When La3TiAl2O9 (Cmmm, orthorhombic) is calculated with WC, the net spin moment is 0.06 μB/atom.
We ran DFT (PBEsol) on zinc-blende GaSb (F-43m) and found that its Hill-averaged shear modulus GH is 30.70 GPa, its Hill-averaged Young's modulus is 76.81 GPa, its C11 is 80.61 GPa, its C12 is 36.79 GPa, its C44 is 38.48 GPa and its VRH Poisson's ratio is 0.251. Experimentally, it has a shear modulus of 34 GPa (polycrystal, 298 K), a Young's modulus of 76 GPa (cubic, 298 K), a C11 of 88.5 GPa (ZnS type, single crystal, adiabatic), a C12 of 40.3 GPa (cubic), a C44 of 43.16 GPa (298 K, ultrasonic wave velocities) and a Poisson's ratio of 0.31 (zincblende).
When Na2MnGeS4 (I-42m, tetragonal) is calculated with DFT-LDA, the maximum site-projected spin moment is 4.558 μ_B.
We ran revPBE on TaNBr (Cmmm, orthorhombic) (pressure: 6 GPa) and found that its mean atomic volume is 17.0 Å³/atom.